Simulation summary

formula	symmetry	case	method	result	lab value
LaScF6	#164	-	PBE	volume 15.2 Å³ per atom	-
SiSn	#156	at p = 4 GPa	PBE	volume 26.0 Å³ per atom	-
Cs2Fe3HfF12	#12	-	PBE+U	net moment 0.22 μB per atom	-
GeSi3O8	#81	+1% isotropic strain within the (001) plane	PBEsol	theoretical smallest direct gap 5.186 eV	-
InAlO3	#167	-	MACE-MPA-0+D3(BJ) (machine-learned potential)	shear modulus (Hill average) 56.21 GPa; Young's modulus (Hill average) 153.4 GPa; elastic constant C11 303.9 GPa; elastic constant C12 246.0 GPa; elastic constant C13 89.63 GPa; elastic constant C33 282.6 GPa	-
hexagonal diamond Si	#194	-	optB86b-vdW	energy relative to the I-43m structure -105.2 meV/atom	-
tetragonal CaTiO3 perovskite	-	-3% [110] uniaxial strain	PBE	volume 11.3 Å³ per atom	unstrained CaTiO3 (I4/mcm): volume 11.76 Å³/atom (298 K, diffraction)
In6S7	#11	at p = 6 GPa	PBEsol	lattice constant a 8.824 Å; lattice constant b 3.770 Å; lattice constant c 16.28 Å; density 5.714 g/cm³; mean distance to the nearest neighbour 2.562 Å; mean distance from the S site to its first shell of neighbours 2.698 Å	In6S7 (P21/m): a = 9.088 Å (on the paper's own axes)